K3RbBeAs2 [R3m]; HSE06; computed band gap: 1.53 eV
MgTe3Zn2 [P-3m1]; HSE06; computed band gap: 0.00 eV
FeNb2V3 [R-3m], under biaxial strain of -1.5% in the (0001) plane; HSE06; computed band gap: 0.00 eV
TiAu2Zn [P4/mmm]; LDA; computed band gap: 0.00 eV
Al4Ga3Sb7 [I-4m2]; LC-ωPBE; computed band gap: 5.47 eV
Al2GaInN4 [P-42m], +2% (001) biaxial strain, out-of-plane dimension fixed; PBEsol+D3(BJ); computed band gap: 1.74 eV
CaGa2O6Ti [R3]; HSE06; computed band gap: 5.00 eV
Cd3HgSSe3 [Cm]; TASK; computed band gap: 1.37 eV
HfV2S2Se4 [P3m1]; HISS; computed band gap: 0.00 eV
AlF6KSn [P1]; HSE06; computed band gap: 5.91 eV
GeLi2S2Se2Th [P2/m]; DD-r2SCANH; computed band gap: 1.75 eV
Pt3Ru [P4/mmm]; SCAN+rVV10; computed band gap: 0.00 eV
C2MoTa [P-6]; PBEsol; computed band gap: 0.00 eV
AlGaN2 [R3m], under biaxial strain of -1% in the (10-10) plane; RS-DDH+SOC; computed band gap: 4.36 eV
wurtzite GaP [P63mc], +2.4% biaxial strain in the (10-10) plane; LDA; computed band gap: 0.99 eV [expt.: GaP (wurtzite, P63mc): band gap = 2.13 eV (nanostructure, 4 K)]
InN4Sc2Y [Cmmm], under biaxial strain of +1% in the (001) plane; HSE06; computed band gap: 1.81 eV
CsInS2 [R-3m], fixed TlInS2 cell; HSE06; computed band gap: 3.30 eV
BrFr2I4P [I4mm]; r2SCAN+D3(BJ)-ATM; computed band gap: 2.08 eV
GaAl4P2As3 [Imm2]; HSE06; computed band gap: 2.10 eV
TlCoCl3 [P63/mmc], -2.4% biaxial strain in the (10-10) plane; HSE06 (remark: doubtful); computed band gap: 2.97 eV
CdCs2F6Na [Fm-3m], under biaxial strain of +1.2% in the (001) plane; HSE06; computed band gap: 0.00 eV
Ba3HfO9Zr2 [P-3m1], under +1.12% shear between [0001] and [11-20]; HSE06; computed band gap: 4.81 eV
CdHg2Te5Zn2 [I-4m2]; DSH; computed band gap: 1.19 eV
Al5Mg [P1]; HSE06; computed band gap: 0.00 eV
MgCdS2 [I-42d]; LDA; computed band gap: 2.09 eV
F6GeKLi [P312]; RS-DDH; computed band gap: 12.60 eV
Cs2RbKF4 [P2/m]; optPBE-vdW; computed band gap: 5.51 eV
F6NO2Ru [Cmmm], at p = 1.5 GPa; r2SCANh; computed band gap: 3.11 eV
PbPtS [Pca21]; r2SCAN; computed band gap: 0.00 eV
Ta4Au [Fmmm], -3% biaxial strain in the (010) plane; HSE06; computed band gap: 0.00 eV
Al8As7P [R3m]; PBE0; computed band gap: 2.74 eV
AlB2GaN4 [Cm], -2.4% (100) biaxial strain, out-of-plane dimension fixed; TM; computed band gap: 3.69 eV